At the DFT-r2SCAN level, Al3TaTi4 in P4/mmm, tetragonal shows a volume of 16 Å³ per atom.
According to DFT-r2SCAN, GeSi2O6 in C2/c, monoclinic has a volume of 14 Å³ per atom.
According to DFT-r2SCAN, AlCu3Se4 in I-42m, tetragonal has a volume of 21 Å³ per atom.
At the rev-vdW-DF2 level, In5Rh2 in P63/mmc, hexagonal shows a volume of 20 Å³ per atom.
At the DFT-r2SCAN level, LiSbTeO6 in P-31c, trigonal shows a volume of 12 Å³ per atom.
At the DFT-r2SCAN level, Heusler InPd2Y shows a volume of 19 Å³ per atom.
According to DFT-r2SCAN, Rh5ZrY4 in P4/mmm, tetragonal has a volume of 20 Å³ per atom.
At the DFT-r2SCAN level, α-NbO2 in I41/a, tetragonal shows a volume of 12 Å³ per atom. When it is measured, the volume is 11.69 Å³/atom (diffraction).
At the r2SCANh level, BiInTe in Pnma shows a volume of 36 Å³ per atom.
According to DFT-r2SCAN, Al6Pd5 in Immm, orthorhombic has a volume of 15 Å³ per atom.
According to DFT-r2SCAN, Si3C in P-4m2 has a volume of 15 Å³ per atom.
At the DFT-HSE06 level, AgSCN in R3m, rhombohedral shows a volume of 24 Å³ per atom. Experimentally, AgSCN (C2/c) has a volume of 18.00 Å³/atom (293 K, diffraction).
According to DFT-r2SCAN, ZnTiHfN in P63mc, hexagonal has a volume of 14 Å³ per atom.
According to DFT-r2SCAN, Ir2Sr3O7 in P2/c, monoclinic has a volume of 13 Å³ per atom.
At the r2SCAN+rVV10 level, Ti2MgO4 in Cmcm, orthorhombic shows a volume of 10 Å³ per atom.
At the r2SCANh level, orthorhombic LaScO3 in Pnma shows a volume of 13 Å³ per atom. In experiments on it, the volume is 13.31 Å³/atom (diffraction).
According to DFT-r2SCAN, double perovskite TaLa2NaO6 has a volume of 14 Å³ per atom.
According to DFT-HSE06, InCa2SbN4 in Pmn21, orthorhombic has a volume of 17 Å³ per atom.
According to DFT-r2SCAN, Cr2CsSe4 in P2/m, monoclinic has a volume of 28 Å³ per atom.
According to r2SCANh, Al2Ge2O7 in C2/c, monoclinic has a volume of 11 Å³ per atom. In the lab, Al2Ge2O7 (C2/c) shows a volume of 11.39 Å³/atom (diffraction).
At the DFT-r2SCAN level, PrNaO2 in I41/amd, tetragonal shows a volume of 16 Å³ per atom.
At the DFT-HSE06 level, Ga3Sc2Y9S21 in R3, rhombohedral shows a volume of 21 Å³ per atom.
According to DFT-r2SCAN, Mg2HgF6 in P-31m has a volume of 13 Å³ per atom.
According to revTPSS, Al4Mn3 in Immm, orthorhombic has a volume of 13 Å³ per atom.